When Cu2Sb-type MnAlGe in P4/nmm is calculated with r2SCAN meta-GGA, the net magnetization is 0.80 μ_B/atom. Measurements on it find a net moment of 0.567 μB/atom (extrapolated to 0 K, by magnetisation measurements, on a single crystal).
When ZrCd₂Na₃O₆ in C2/m, No. 12 is calculated with r2SCAN meta-GGA, the net magnetization is 0.08 μ_B/atom.
We ran r2SCAN+U+rVV10 on CsTi(C₂O₄)₂·5H₂O in P2₁/m, No. 11 and found that its net magnetization is 0.03 μ_B/atom.
When Ag₂Pt₃Ni in P-3m1, No. 164 is calculated with r2SCAN meta-GGA, the net magnetization is 0.26 μ_B/atom.
When FeNi4Cu2 in C2/m is calculated with r2SCAN meta-GGA, the net magnetization is 0.77 μ_B/atom.
We ran r2SCAN meta-GGA on cobalt disulfide in Pnnm, No. 58 and found that its net magnetization is 0.33 μ_B/atom. In the lab, CoS2 (cubic pyrite, Pa-3) shows a saturation moment per atom of 0.3 μB.
When In₁₁Rb₈ in R-3c, No. 167 is calculated with r2SCAN meta-GGA, the net magnetization is 0.04 μ_B/atom.
When Pu₂PdKS₄ in Cmcm, No. 63 is calculated with r2SCAN meta-GGA, the net magnetization is 1.13 μ_B/atom.
When Cu₃PO₄F₃ in R3, No. 146 is calculated with r2SCAN+U, the net magnetization is 0.00 μ_B/atom.
We ran r2SCAN meta-GGA on Gd3Pd2 in P21/c and found that its net magnetization is 0.00 μ_B/atom.
When Au₈Ag₂Mn in C2/m, No. 12 is calculated with r2SCAN meta-GGA, the net magnetization is 0.41 μ_B/atom.
We ran r2SCAN meta-GGA on Sn₄RuCo in I422, No. 97 and found that its net magnetization is 0.00 μ_B/atom.
When SrMnCr2O8 in P-3m1 is calculated with r2SCAN+U, the net magnetization is 0.42 μ_B/atom.
We ran r2SCAN meta-GGA on NpHS in P-6m2, No. 187 and found that its net magnetization is 0.00 μ_B/atom.
When BeGdCsTe₃ in Cmcm, No. 63 is calculated with r2SCAN+rVV10, the net magnetization is 0.00 μ_B/atom.
We ran r2SCAN+rVV10 on BiCe₂Cs₃Se₆ in C2/m, No. 12 and found that its net magnetization is 0.17 μ_B/atom.
We ran r2SCAN meta-GGA on GaAu₂Ba₈ in Cm, No. 8 and found that its net magnetization is 0.03 μ_B/atom.
When Pt₆VTi in P4/mmm, No. 123 is calculated with r2SCAN meta-GGA, the net magnetization is 0.21 μ_B/atom.
We ran r2SCAN meta-GGA on BaMgGa in P-62m and found that its net magnetization is 0.00 μ_B/atom.
When Rb2PuBr6 in P4/mnc is calculated with r2SCAN+rVV10, the net magnetization is 0.44 μ_B/atom.
When V₂NiSe₄ in P-3m1, No. 164 is calculated with r2SCAN+rVV10, the net magnetization is 0.00 μ_B/atom.
When C₈H₁₂CuN₆O₆S₂ in P2₁/c, No. 14 is calculated with r2SCAN+rVV10, the net magnetization is 0.03 μ_B/atom.
We ran r2SCAN meta-GGA on Cu₂AgF₅ in Cmcm, No. 63 and found that its net magnetization is 0.00 μ_B/atom.
We ran r2SCAN+rVV10 on Am₂AgCl₈ in C2/m, No. 12 and found that its net magnetization is 1.00 μ_B/atom.
We ran r2SCAN meta-GGA on RuCaBN in P4/nmm, No. 129 and found that its net magnetization is 0.14 μ_B/atom.
We ran r2SCAN+U on Cu₂Tl₂CsF₇ in I4/mmm, No. 139 and found that its net magnetization is 0.00 μ_B/atom.
We ran r2SCAN+U on RuNiLiNa₃O₆ in C2, No. 5 and found that its net magnetization is 0.00 μ_B/atom.
When MnZn₂S₃ in Cc, No. 9 is calculated with r2SCAN meta-GGA, the net magnetization is 0.00 μ_B/atom.
We ran r2SCAN+U on Tl4HgPu3O12 in C2/m and found that its net magnetization is 0.30 μ_B/atom.
We ran r2SCAN meta-GGA on Yb2Ru3RhSi4 in P-4m2 and found that its net magnetization is 0.07 μ_B/atom.
When FeCo7 in Immm is calculated with r2SCAN meta-GGA, the net magnetization is 2.03 μ_B/atom.
When CH₃EuO₇S in P4₁, No. 76 is calculated with r2SCAN+rVV10, the net magnetization is 0.46 μ_B/atom.